First-principles data

[r²SCAN] tetragonal Pd4Cu3Ga2 (space group I4/mmm, tetragonal), neutral vacant Ga site (Va_Ga), Ga-rich: formation energy E_f = 1.36 eV
[r2SCAN+rVV10] orthorhombic SrMgF4 (strontium magnesium fluoride) (space group Cmc2_1, orthorhombic): mean atomic volume = 13.1 Å^3/atom; vs measured: SrMgF4 (P21): volume 13.20 Å³/atom (150 K, diffraction)